When monoclinic ordered Sn0.125Si0.875C in Cm is calculated with GFN1-xTB (tight binding), the computed widest band gap in the vicinity of the Fermi level is 2.220 eV and the computed E_gap (HOMO-LUMO) is 2.220 eV.
We ran HSE06 on a neutral O vacancy (next to 2 Hf) in Ba2HfZrO6 in P4/mmm (30-atom cell) and found that its computed widest band gap in the vicinity of the Fermi level is 3.368 eV and its computed E_gap (HOMO-LUMO) is 1.013 eV.
When GeSi15 in Amm2 is calculated with GFN1-xTB (tight binding), the computed widest band gap in the vicinity of the Fermi level is 0.411 eV and the computed E_gap (HOMO-LUMO) is 0.411 eV.
We ran HSE06 on Mg2SSe in R3m and found that its computed widest band gap in the vicinity of the Fermi level is 3.755 eV and its computed E_gap (HOMO-LUMO) is 3.755 eV.
We ran r2SCAN on Cl substituting for O (next to 2 Ge and 1 Si) in GeSiO4 in Cmmm (1 in 16) and found that its computed widest band gap in the vicinity of the Fermi level is 2.927 eV and its computed E_gap (HOMO-LUMO) is 0.000 eV.
We ran PBE+D3 on substitutional boron on the silicon site in orthorhombic SiSe2 in Ibam (with 25% boron) and found that its computed widest band gap in the vicinity of the Fermi level is 1.015 eV and its computed E_gap (HOMO-LUMO) is 0.000 eV. As measured, undoped SiSe2 (phase not stated) has a band gap of 2.4 eV.
When a neutral aluminum-site vacancy in triclinic AlMnO3 in P-1 (30-atom supercell) is calculated with LDA, the computed widest band gap in the vicinity of the Fermi level is 0.426 eV and the computed E_gap (HOMO-LUMO) is 0.084 eV.
We ran HSE03 on monoclinic YLaGeO5 in Pc and found that its computed widest band gap in the vicinity of the Fermi level is 5.449 eV and its computed E_gap (HOMO-LUMO) is 5.449 eV.
When CdZn5S6 in R3m is calculated with PBEsol, the computed widest band gap in the vicinity of the Fermi level is 1.562 eV and the computed E_gap (HOMO-LUMO) is 1.562 eV.
We ran LDA on substitutional iodine on the tellurium site in alpha-GeTe (1/16 substitution) and found that its computed widest band gap in the vicinity of the Fermi level is 0.394 eV and its computed E_gap (HOMO-LUMO) is 0.000 eV. In the lab, undoped GeTe (R3m) shows an optical gap of 0.8 eV (crystalline, approximate absorption edge, probably Burstein-shifted above the true gap).
When neutral interstitial arsenic in trigonal ordered GaP0.5As0.5 in P3m1 (36-atom supercell) is calculated with r2SCAN (remark: doubtful: the moment doesn't fit the electron count, so bands are partly filled on this k-mesh), the computed widest band gap in the vicinity of the Fermi level is 0.220 eV and the computed E_gap (HOMO-LUMO) is 0.000 eV. When undoped GaP0.5As0.5 (alloy, F-43m) is measured, the band gap is 2.0 eV (300 K).
We ran PBE on neutral interstitial scandium in rhombohedral ordered ScIn0.5Ga0.5O3 in R3 (40-atom supercell) and found that its computed widest band gap in the vicinity of the Fermi level is 2.376 eV and its computed E_gap (HOMO-LUMO) is 0.000 eV.
We ran PBEsol on a neutral O interstitial in CaIn2O4 in Fd-3m (28-atom cell) and found that its computed widest band gap in the vicinity of the Fermi level is 1.764 eV and its computed E_gap (HOMO-LUMO) is 1.764 eV. As measured, undoped CaIn2O4 (Pnma) has a band gap of 3.2 eV (powder, approximate, RuO2-loaded photocatalyst).
We ran PBEsol0 on monoclinic Al3Ga2ScN6 in C2/m and found that its computed widest band gap in the vicinity of the Fermi level is 4.777 eV and its computed E_gap (HOMO-LUMO) is 4.777 eV.
When triclinic ordered Ge0.25Si0.75 in P1 is calculated with HSE06, the computed widest band gap in the vicinity of the Fermi level is 1.182 eV and the computed E_gap (HOMO-LUMO) is 1.182 eV.
When monoclinic ordered SnS0.5Se1.5 in P2/m is calculated with optB88-vdW, the computed widest band gap in the vicinity of the Fermi level is 0.626 eV and the computed E_gap (HOMO-LUMO) is 0.626 eV.
We ran PBE on cubic TiKRbCl6 in F-43m and found that its computed widest band gap in the vicinity of the Fermi level is 2.077 eV and its computed E_gap (HOMO-LUMO) is 2.077 eV.
We ran HSE06 on CuPt-ordered GaAlAs2 in R3m and found that its computed widest band gap in the vicinity of the Fermi level is 1.741 eV and its computed E_gap (HOMO-LUMO) is 1.741 eV.
We ran PBE on a neutral S vacancy (site 1 of 4) in Cd5S4Se in R3m (30-atom cell) and found that its computed widest band gap in the vicinity of the Fermi level is 0.986 eV and its computed E_gap (HOMO-LUMO) is 0.986 eV.
We ran PBE on neutral molybdenum on the tungsten site (site 3 of 3) in tetragonal ordered W0.75Mo0.25O3 in P4 (32-atom supercell) and found that its computed widest band gap in the vicinity of the Fermi level is 0.639 eV and its computed E_gap (HOMO-LUMO) is 0.639 eV.
We ran rev-vdW-DF2 on As substituting for S (next to 3 Ge and 3 Sc) in Sc2Ge2S5 in P-3m1 (1 in 20) and found that its computed widest band gap in the vicinity of the Fermi level is 0.907 eV and its computed E_gap (HOMO-LUMO) is 0.000 eV.
We ran HSE06 on neutral indium on the gallium site (site 1 of 3) in rhombohedral ordered In0.4Ga0.6As in R3m (30-atom supercell) and found that its computed widest band gap in the vicinity of the Fermi level is 0.402 eV and its computed E_gap (HOMO-LUMO) is 0.402 eV. In the lab, In0.4Ga0.6As (alloy, F-43m) shows a band gap of 0.9 eV (polycrystal, direct, n-type, extrapolated to 0 K, optical absorption).
We ran HSE06@PBE on a neutral tellurium-site vacancy (next to 3 W) in hexagonal ordered Mo0.5W0.5Te2 in P-6m2 (24-atom supercell) (remark: doubtful: the step to a band edge, which was taken from another method's bands, may not hold here) and found that its computed widest band gap in the vicinity of the Fermi level is 0.683 eV and its computed E_gap (HOMO-LUMO) is 0.683 eV.
We ran PBE on substitutional bromine on the selenium site in trigonal ordered W0.75Mo0.25S1.75Se0.25 in P3m1 (1/4 substitution) and found that its computed widest band gap in the vicinity of the Fermi level is 0.395 eV and its computed E_gap (HOMO-LUMO) is 0.000 eV.